First-principles data

r2SCAN meta-GGA run on Cr1 Sn2 (P6₂22) (remark: doubtful) finished: V/N = 22.5 Å³/atom; vs expt.: Cr1 Sn2 (Fddd): volume = 19.60 Å³/atom (diffraction)
RS-DDH run on F6 Pb1 Rb1 Rh1 (F-43m) finished: calculated bandgap = 5.45 eV
HSE06 hybrid DFT run on YGe3 (Cmcm), -1% biaxial strain in the (100) plane finished: DOS near E_F (about ±0.2 eV) = 0.309 states/eV per atom, strain-induced change in total energy = 1.823 meV atom⁻¹, average in-plane normal stress (+ tensile, − compressive) = -1.555 GPa
vdW-DF-cx run on HfVSb (I4/mmm), -0.5% biaxial strain in the (110) plane finished: DOS near E_F (about ±0.2 eV) = 0.564 states/eV per atom